DFT-PBEsol gives tetragonal AgZr2Al [P4/mmm, tetragonal] a ΔEf of -0.31 eV atom⁻¹.
DFT-HSE06 predicts that tetragonal Cd3Hg2Te5 [I-4m2, tetragonal] has a V/N of 35.3 Å^3/atom.
BLYP gives rhombohedral Bi2CrInO6 [R3, rhombohedral] a total magnetic moment per atom of 0.30 μB/atom.
r2SCAN+SOC gives rhombohedral Ga3AlP2Sb2 [R3m, rhombohedral] a V/N of 24.6 Å^3/atom.
rev-vdW-DF2 predicts that rhombohedral Ba2Al3Ag [R-3m, rhombohedral] has a DOS near EF (about ±0.2 eV) of 0.555 states/eV per atom.
PET-MAD-S 1.6 (machine-learned potential) predicts that InZnF3 [Pm-3m] (remark: without LO-TO splitting) has a highest Γ-point phonon frequency of 359 cm⁻¹.
MACE-MPA-0 (machine-learned potential) gives triclinic Ca2Si3GeO10 [P-1, triclinic] a ΔEf of -2.84 eV atom⁻¹.
DFT-HSE06 gives K2LiAlH6 [Fm-3m] a calculated Eg of 3.52 eV.
AM05 gives monoclinic calcium orthovanadate [C2/m, monoclinic] a calculated Eg (direct) of 3.568 eV. In experiments on Ca3V2O8 (R3c), the band gap is 3.55 eV (powder, UV-vis diffuse reflectance).
r2SCAN+D3(BJ)-ATM gives orthorhombic calcium gallate [Cmcm, orthorhombic] a calculated Eg of 3.37 eV.
r2SCAN+rVV10 gives hexagonal zirconium diselenide [P63mc, hexagonal] (constrained to the TiSe2 lattice) (remark: without LO-TO splitting) a highest Γ-point phonon frequency of 299 cm⁻¹.
DFT-PBEsol gives monoclinic NaTlSeS2 [Cc, monoclinic] an electron effective mass of 0.31 m_e.